Calculated properties

Ge4SiC5 (R3m) by MS1 (remark: doubtful: it includes the strain energy of another functional's geometry) → E_f 0.84 eV atom⁻¹
Au8Zn2Tl (C2/m) by DFT-LDA (remark: doubtful: it includes the strain energy of another functional's geometry) → E_f -0.07 eV atom⁻¹
NbZr2TiN2 (Amm2) by mBEEF → E_f -1.22 eV atom⁻¹
Mg3Pd4Sn2 (P-3m1) by HSE06 hybrid DFT (remark: doubtful: it includes the strain energy of another functional's geometry) → E_f -0.77 eV atom⁻¹
ZrMo3S2Te6 (P3m1) by SevenNet-l3i5 (machine-learned potential) (remark: doubtful: it includes the strain energy of another functional's geometry) → E_f -0.45 eV atom⁻¹
CrFe4Ni3 (C2) by DFT (PBEsol) (remark: doubtful) → E_f 0.02 eV atom⁻¹
InGa4AlSb6 (Pmm2) by PET-MAD-S 1.6 (machine-learned potential) → E_f -0.23 eV atom⁻¹
LaFI2 (P63/mmc) by rev-vdW-DF2 → E_f -2.75 eV atom⁻¹
GaBAs2 (P-4m2) by r2SCAN meta-GGA → E_f -0.09 eV atom⁻¹
epsilon-indium monoselenide by r²SCAN+D3(BJ) → E_f -0.67 eV atom⁻¹; vs measured: InSe (phase not stated): formation enthalpy = -28.2 kcal/mol (298 K, combustion calorimetry)
Rb2ZrBr6 (Fm-3m) by HSE06 hybrid DFT → E_f -1.85 eV atom⁻¹
tin diselenide (R-3m) by DFT-LDA (remark: doubtful: it includes the strain energy of another functional's geometry) → E_f -0.31 eV atom⁻¹; vs measured: SnSe2 (P-3m1): formation enthalpy = -120 kJ/mol, or -0.43 eV/atom (298 K, thermochemical tables)
Nb2PtAl3 (R-3m) by MACE-MPA-0 (machine-learned potential) → E_f -0.66 eV atom⁻¹
In2Al4As5Sb (P3m1) by SCAN (remark: doubtful: it includes the strain energy of another functional's geometry) → E_f -0.43 eV atom⁻¹
GaIn4AsSb4 (R3m) by r2SCAN meta-GGA → E_f -0.22 eV atom⁻¹
Bi2Te3O10 (C2/c) by r2SCAN meta-GGA → E_f -1.17 eV atom⁻¹
MoPt2Al4 (R-3m) by MACE-MPA-0 (machine-learned potential) → E_f -0.74 eV atom⁻¹
MoSnS2Se2 (C2/m) by HSE06 hybrid DFT (remark: doubtful: it includes the strain energy of another functional's geometry) → E_f -0.33 eV atom⁻¹
chalcopyrite CdSiAs2 (I-42d) by SCAN → E_f -0.17 eV atom⁻¹; vs measured: formation enthalpy = -74.5 kJ/mol, or -0.193 eV/atom
SnHg2ZnTe4 (P-4m2) by DFT (PBEsol) → E_f -0.12 eV atom⁻¹
Cs2ScAlF4Cl4 (I4/mmm) by DFT-LDA (remark: doubtful: it includes the strain energy of another functional's geometry) → E_f -3.08 eV atom⁻¹
Sc3GaO6 (R3) by r2SCAN meta-GGA → E_f -3.39 eV atom⁻¹
Ag3AuIn8 (Ibam) by HSE06 hybrid DFT (remark: doubtful: it includes the strain energy of another functional's geometry) → E_f -0.09 eV atom⁻¹
1T-Lu2CCl2 by HSE06+D3(BJ) → E_f -1.81 eV atom⁻¹